Computed values

ordered Sc0.6In0.4N (No. 166) by PBEsol (remark: doubtful) → mean lattice thermal conductivity at 300 K 10.11 W/(m K), lattice thermal conductivity along the c axis at 300 K 6.790 W/(m K), mean lattice thermal conductivity at 300 K with a single isotope of each element 10.12 W/(m K)
kesterite SnZnCu2Se4, (001) biaxial strain, ε = +1% by PET-MAD-S 1.6 (machine-learned potential) → mean lattice thermal conductivity at 300 K 5.123 W/(m K), lattice thermal conductivity across the c axis at 300 K 5.129 W/(m K), lattice thermal conductivity along the c axis at 300 K 5.111 W/(m K), mean lattice thermal conductivity at 300 K with a single isotope of each element 5.171 W/(m K); vs measured: unstrained SnZnCu2Se4 (I-4): thermal conductivity 3.2 W/(m K)
Al3P2As (P3m1), at 2 GPa by PET-OMat-S (machine-learned potential) → mean lattice thermal conductivity at 300 K 47.27 W/(m K), lattice thermal conductivity across the c axis at 300 K 54.09 W/(m K), lattice thermal conductivity along the c axis at 300 K 33.63 W/(m K), mean lattice thermal conductivity at 300 K with a single isotope of each element 47.27 W/(m K)
Mg3BN3 (No. 176), external pressure of 6 GPa by PET-OMAD-S (machine-learned potential) → mean lattice thermal conductivity at 300 K 20.33 W/(m K), lattice thermal conductivity across the c axis at 300 K 18.14 W/(m K), lattice thermal conductivity along the c axis at 300 K 24.72 W/(m K), mean lattice thermal conductivity at 300 K with a single isotope of each element 21.11 W/(m K)
ZnSe (P42/mnm) by PET-OMat-S (machine-learned potential) → mean lattice thermal conductivity at 300 K 6.893 W/(m K), lattice thermal conductivity across the c axis at 300 K 5.956 W/(m K), lattice thermal conductivity along the c axis at 300 K 8.768 W/(m K), mean lattice thermal conductivity at 300 K with a single isotope of each element 7.110 W/(m K); vs measured: ZnSe (F-43m): thermal conductivity 19 W/(m K) (300 K), thermal conductivity 18 W/(m K) (polycrystal, CVD); ZnSe (cubic, F-43m): thermal conductivity 18 W/(m K) (single crystal)
CuAu-ordered Ga2AsP (P-4m2) by PBEsol → mean lattice thermal conductivity at 300 K 38.26 W/(m K), lattice thermal conductivity across the c axis at 300 K 40.18 W/(m K), lattice thermal conductivity along the c axis at 300 K 34.41 W/(m K), mean lattice thermal conductivity at 300 K with a single isotope of each element 39.13 W/(m K); vs measured: GaP0.5As0.5 (alloy, F-43m): thermal conductivity 0.14 W/(cm K), or 14 W/(m K) (polycrystal, 273 K, Te-, Se- or Si-doped, n = 2-4e18 cm-3)
ordered MgSe0.5Te0.5 (No. 166), uniaxial strain ε = -0.5% along [1-100] by PBEsol (remark: doubtful: the differences between the cells may be largely numerical noise or rounding) → mean lattice thermal conductivity at 300 K 2.811 W/(m K), mean lattice thermal conductivity at 300 K with a single isotope of each element 2.850 W/(m K)
GaSc3LuN5 (No. 160) by r2SCAN (remark: doubtful) → mean lattice thermal conductivity at 300 K 6.393 W/(m K), lattice thermal conductivity across the c axis at 300 K 7.690 W/(m K), lattice thermal conductivity along the c axis at 300 K 3.799 W/(m K), mean lattice thermal conductivity at 300 K with a single isotope of each element 6.408 W/(m K)
Y2O2Te (No. 139), (110) biaxial strain, ε = -1.6% by PET-OMAD-S (machine-learned potential) → mean lattice thermal conductivity at 300 K 13.78 W/(m K), lattice thermal conductivity across the c axis at 300 K 17.14 W/(m K), lattice thermal conductivity along the c axis at 300 K 7.048 W/(m K), mean lattice thermal conductivity at 300 K with a single isotope of each element 14.11 W/(m K)
HgO (No. 154) by rev-vdW-DF2 (remark: doubtful: two programs disagree under rev-vdW-DF2) → mean lattice thermal conductivity at 300 K 1.421 W/(m K), lattice thermal conductivity along the c axis at 300 K 1.840 W/(m K), mean lattice thermal conductivity at 300 K with a single isotope of each element 1.425 W/(m K)
Sc3Ga2N5 (R-3m) by PBEsol (remark: doubtful) → mean lattice thermal conductivity at 300 K 8.837 W/(m K), lattice thermal conductivity along the c axis at 300 K 5.566 W/(m K), mean lattice thermal conductivity at 300 K with a single isotope of each element 8.885 W/(m K)
HfZrO4 (Cmmm), +1% biaxial strain in the (100) plane by PET-MAD-S 1.6 (machine-learned potential) → mean lattice thermal conductivity at 300 K 16.22 W/(m K), mean lattice thermal conductivity at 300 K with a single isotope of each element 16.35 W/(m K)
ordered ZnSe0.75S0.25 (No. 215) by PBEsol → mean lattice thermal conductivity at 300 K 17.21 W/(m K), mean lattice thermal conductivity at 300 K with a single isotope of each element 17.92 W/(m K)
NbInO4 (No. 13) by PET-OMAD-S (machine-learned potential) → mean lattice thermal conductivity at 300 K 8.697 W/(m K), mean lattice thermal conductivity at 300 K with a single isotope of each element 8.702 W/(m K)
cubic AlN (No. 216), external pressure of 1.5 GPa by PET-MAD-S 1.6 (machine-learned potential) → mean lattice thermal conductivity at 300 K 307.0 W/(m K), mean lattice thermal conductivity at 300 K with a single isotope of each element 307.5 W/(m K); vs measured: AlN (P63mc) at ambient pressure: thermal conductivity 260 W/(m K) (ceramic, >99.8% purity)
ordered Cd0.25Hg0.75S (No. 121) by PET-OMat-S+D3(BJ) (machine-learned potential) → mean lattice thermal conductivity at 300 K 0.954 W/(m K), lattice thermal conductivity across the c axis at 300 K 0.973 W/(m K), lattice thermal conductivity along the c axis at 300 K 0.915 W/(m K), mean lattice thermal conductivity at 300 K with a single isotope of each element 0.958 W/(m K)